Y2HgZrO6 [P21/c] by MACE-MPA-0+D3(BJ) (machine-learned potential) -> softest optical mode frequency at q = 0 (negative if unstable) 50.57 cm⁻¹
Hf5CuSn3 [P63/mcm], +2% equibiaxial strain in (0001), other strain components zero by DFT-PBE (remark: doubtful: it includes the strain energy of another functional's geometry) -> E(ε) − E(0) -13.55 meV atom⁻¹
BiFeS3 [R3m] by DFT-r2SCAN -> D(E) averaged from about 0.2 eV below to about 0.2 eV above EF 0.285 states/eV per atom, spin polarization near the Fermi level -4.41 %, highest spin magnetic moment among all atomic sites 2.762 μB
TaCr5N6 [P-6m2], at 3 GPa by PET-OMAD-S (machine-learned potential) -> V/N 8.3 Å^3/atom
Ba2InNbO6 [P4/mmm] by DFT-r2SCAN -> V/N 14.5 Å^3/atom
Sb4Se3Te3, sheet, +1.5% biaxial strain in its plane by rSCAN -> electron affinity (EA) 5.06 eV
tetragonal ZrO2 by DFT-PBEsol (remark: without LO-TO splitting) -> highest Γ-point phonon frequency 642 cm⁻¹; vs observed: highest zone-centre phonon = 648 cm⁻¹ (tetragonal, powder, Raman spectroscopy)
TiHf2NbSi4 [Pmmm], [010], [001] shear strain component = +1.2% by DFT-PBEsol -> average distance from each atom to its closest neighbor 2.619 angstrom, minimum first-shell distance around Ti 2.578 angstrom, distance from Ti to its farthest first-shell neighbor 2.578 angstrom
AlB5N6 [P-62m] by revTPSS -> directionally averaged hole effective mass (harmonic mean) 0.912 m_e
CaF2-type NiSi2, [001] axis strained uniaxially by -2.4% by DFT (LDA) (remark: without LO-TO splitting) -> highest Γ-point phonon frequency 363 cm⁻¹
Ni4GeSi3 [Pm], ε_biax = -2% in the (001) plane by DFT-PBEsol -> D(E) averaged from about 0.2 eV below to about 0.2 eV above EF 0.299 states/eV per atom, E(ε) − E(0) 8.896 meV atom⁻¹, average in-plane stress (tensile positive) -5.896 GPa
PbSrTa2O6 [P4/mmm], +1.5% equibiaxial strain in (110), other strain components zero by DFT-PBEsol -> D(E) averaged from about 0.2 eV below to about 0.2 eV above EF 0.375 states/eV per atom, E(ε) − E(0) 7.809 meV atom⁻¹, average in-plane stress (tensile positive) 6.113 GPa
YAl4N5 [I4/m] by PET-OMAD-S+D3(BJ) (machine-learned potential) -> elastic stiffness c44 146.3 GPa, Voigt-Reuss-Hill Poisson ratio ν_VRH 0.225, isotropic aggregate VP 9.669 km/s, transverse sound velocity vt of the polycrystalline aggregate 5.762 km/s, Debye temperature derived from elastic moduli 896.6 K
TaNbC2 [P4/mmm] by DFT-PBEsol -> D(E) averaged from about 0.2 eV below to about 0.2 eV above EF 0.332 states/eV per atom, Fermi velocity averaged over the Fermi surface 8.660 10⁵ m/s
YNbO4 [Cmmm], at a pressure of 7.5 GPa by DFT-PBE -> distance from Y to its farthest first-shell neighbor 2.252 angstrom, volume strain εV -4.090 %
ZrPd4AuZn2 [R-3m] by DFT-PBEsol -> D(E) averaged from about 0.2 eV below to about 0.2 eV above EF 0.556 states/eV per atom
WMo3S3Se5 [P3m1], [0001], [1-100] shear strain component = +1.5% by DFT-PBE (remark: doubtful: the gap is so narrow that the bands may be inverted) -> electron effective mass m* 0.62 m_e
GeSn5N8 [Pm], ε_biax = +1% in the (001) plane by revPBE+D3(BJ) (remark: doubtful: the gap is so narrow that the bands may be crossed or inverted) -> theoretical direct gap Eg,dir 0.132 eV
RuNiAg2 [R3m] by DFT-PBE -> ΔEf 0.26 eV atom⁻¹
Heusler VCo2Al by DFT-PBEsol -> Debye temperature derived from elastic moduli 577.5 K
CdSiTe2 [P-6m2] by rev-vdW-DF2 (remark: doubtful) -> D(E) averaged from about 0.2 eV below to about 0.2 eV above EF 0.215 states/eV per atom
Ta3NbNi8 [P3m1] by DFT-r2SCAN -> D(E) averaged from about 0.4 eV below to about 0.4 eV above EF 1.230 states/eV per atom
cubic LaAlO3 [Pm-3m] by PW91 -> V/N 11.1 Å^3/atom; vs observed: volume = 11.11 Å³/atom (diffraction)
Al2B2N3Sb [P-6m2] by r2SCAN+rVV10 (remark: doubtful: two programs disagree under rev-vdW-DF2) -> lattice constant c 9.507 angstrom
CSi7 [R3m] by GFN1-xTB (tight binding) (remark: doubtful: so small a gap may close between the k-points) -> theoretical E_gap 0.10 eV
La2NiGeO6 [R-3] by DFT-r2SCAN -> highest spin magnetic moment among all atomic sites 1.660 μB
TaNbAsP [Cm] by PET-OMAD-S (machine-learned potential) (remark: without LO-TO splitting) -> highest Γ-point phonon frequency 395 cm⁻¹
HfNb3Si4 [Pm] by DFT-PBE -> minimum first-shell distance around Hf 2.646 angstrom, distance from Hf to its farthest first-shell neighbor 2.844 angstrom
Ge3S2Se [I4/mmm] by TPSS -> V/N 20.9 Å^3/atom
Ga2PSb [P-4m2], ε_biax = +1% in the (001) plane by PBE0 -> theoretical E_gap 1.56 eV
BaZn2F6 [P-3m1] by PET-MAD-S 1.6+D3(BJ) (machine-learned potential) -> softest optical mode frequency at q = 0 (negative if unstable) -141.0 cm⁻¹
TiPtSi [Pnma], +1% biaxial strain in the (010) plane by DFT-PBEsol -> distance from Si to its farthest first-shell neighbor 2.755 angstrom, ε⊥ (normal to the (010) plane) -0.969 %